Computed values

Q: What does HSE06 hybrid DFT give for a neutral Pt interstitial in Y2Pt4CuGe3 (P-4m2) (30-atom cell)?
A: The density of states within about 0.4 eV of the Fermi energy is 0.326 states/eV per atom.

Task: estimate the HSE12s result for a (001) surface slab of In₂Se (indium(I) selenide) (≈9-Å-thick layer).
Answer: E_vac − E_F 3.92 eV

Task: estimate the SCAN result for a neutral I vacancy (next to 6 Sr) in SrCaNI (P-6m2) (32-atom cell).
Answer: total spin moment per cell 0.994 Bohr magnetons and maximum site-projected spin moment 0.017 Bohr magnetons

Q: What does HISS give for the (11-20) surface of CaHgBr2 (R-3m) (10.4 Å film)?
A: The ionization energy is 5.83 eV.

Q: What does r2SCAN+D3(BJ) give for antifluorite magnesium germanide (Fm3̄m)?
A: The calculated E_gap is 0.42 eV.
As measured, Mg2Ge (Fm-3m) has a band gap of 0.57 eV (optical indirect gap).

Task: estimate the HSE06 hybrid DFT result for a (010)-oriented ordered Cd₀.₄Zn₀.₆S surface (Cm) (3.9 Å thick film).
Answer: calculated lowest direct bandgap 3.521 eV

Task: estimate the DFT (PBEsol) result for Sr₂O₅I (C2).
Answer: mean atomic volume 18.1 Å^3/atom

Task: estimate the r2SCAN+rVV10 result for a (010)-oriented double perovskite In₂MnNiO₆ surface (8.0 Å thick film).
Answer: surface energy γ 1.81 J/m²

Q: What does DFT (PBEsol) give for the (001) facet of CuTa₂O₆ (copper(II) tantalate) (P1̄) (5.9 Å thick film) (remark: not the ground state)?
A: The conduction band minimum below the vacuum level is 4.01 eV.

Task: estimate the HISS result for a (110)-oriented Sr₂ZnPAs surface (Cmc2₁) (8.2 Å thick film) (remark: doubtful: it includes the strain energy of another functional's geometry).
Answer: surface energy γ 0.86 J/m²

Task: estimate the r2SCAN meta-GGA result for a (001) surface slab of AgBS₂ (film thickness ~9 Å, plane indexed on the ordered lattice, O replacing the outermost S atoms).
Answer: ionization energy 6.40 eV

Q: What does r2SCAN+rVV10 give for HfMoSn2Se8 (C2/m) (remark: not the ground state)?
A: The mean atomic volume is 25.0 Å^3/atom.